Simulation summary

formula & space group & case & theory & remark & result & observed \\
\hline
Sr3CaBr8 & I4/mmm & - & GW (G0W0 from r2SCAN) & - & theoretical smallest direct gap 6.301 eV & - \\
W2Mo2S7Se & P3m1 & +1.5% biaxial strain in the (0001) plane, other dimensions held & HSE06+D3(BJ) & - & theoretical smallest direct gap 1.625 eV; energy relative to the unstrained cell 7.702 meV/atom; mean in-plane stress, positive in tension 4.712 GPa & - \\
Sr2ScO3H & I4mm & - & HSE06 & - & theoretical smallest direct gap 5.716 eV & - \\
In3Al2P4Sb & Imm2 & - & HSE06 & - & theoretical smallest direct gap 1.324 eV & - \\
CaN2Cl2 & C2/m & (001) in-plane biaxial strain of +1.6% & GW (G0W0 from PBEsol) & - & theoretical smallest direct gap 9.479 eV & - \\
CsMgAuTe2 & Cmme & - & r2SCAN & - & theoretical smallest direct gap 2.713 eV & - \\
Mg2Cd2STe3 & Cm & - & HSE06 & - & theoretical smallest direct gap 2.055 eV & - \\
As4Se5 & P21/m & at 1.5 GPa & r2SCAN50 & - & theoretical smallest direct gap 4.121 eV & - \\
Cd6S5Se & P31m & - & r2SCAN & - & theoretical smallest direct gap 1.523 eV & - \\
InSb & - & +2.4% uniaxial deformation along [001], cell otherwise fixed & PBE0 & doubtful: the run may have ended in a false, metastable or unconverged electronic or spin state & theoretical smallest direct gap 0.337 eV & unstrained InSb (sphalerite, F-43m): band gap = 0.17 eV (300 K, direct) \\
baddeleyite-type TiO2 & P21/c & +3% shear strain between [100] and [010] & DD-r2SCANH & - & theoretical smallest direct gap 4.062 eV & unstrained TiO2 (anatase, I41/amd): smallest direct gap = 3.5 eV \\
Ga3AlN4 & I-42m & -4.5% strain applied along the [001] axis & TASK & - & theoretical smallest direct gap 3.435 eV & Ga3AlN4 (alloy, P63mc): band gap = 3.95 eV (film, 106 nm, 300 K, spectroscopic ellipsometry) \\